DFT results

* Zn<sub>3</sub>SnS<sub>4</sub> [#221]: PET-MAD-S 1.6 (machine-learned potential) bulk modulus 81 GPa
* Sr3PSb [Pmmn]: PBEsol+D3(BJ) onset of strong absorption (10 per μm) 1.616 eV, reflectance at 589 nm 39.67 %, refractive index at 589 nm 3.720, extinction coefficient at 589 nm 1.545, refractive index at 193 nm 1.139, extinction coefficient at 193 nm 1.646
* B20 manganese monogermanide: HSE12s magnetic moment 1.6 μB/atom [measured: saturation moment per atom = 1 μB (cubic B20 (FeSi type), ceramic, high-field magnetisation)]
* Cd8Mg2SeSTe8 [P1, No. 1], external pressure of 6 GPa: Hartree-Fock theoretical band gap 7.7 eV
* ZrOsCoGa [#216]: PET-OMat-S (machine-learned potential) lowest optical phonon at the zone centre (negative if imaginary) 166.5 cm⁻¹
* BeHgPbSe<sub>4</sub> [#82]: HSE06 electron effective mass 0.11 m_e
* Co<sub>5</sub>Ni<sub>3</sub> [#65]: PET-OMat-S (machine-learned potential) shear modulus (Hill average) 94.80 GPa, Young's modulus (Hill average) 242.6 GPa, Poisson's ratio (Hill average) 0.279, longitudinal speed of sound in a polycrystal 5.853 km/s, transverse speed of sound in a polycrystal 3.239 km/s, elastic Debye temperature 485.9 K
* Co<sub>3</sub>Fe<sub>2</sub>Ni<sub>2</sub> [#44], at 15 GPa: PBEsol volume 10 Å³/atom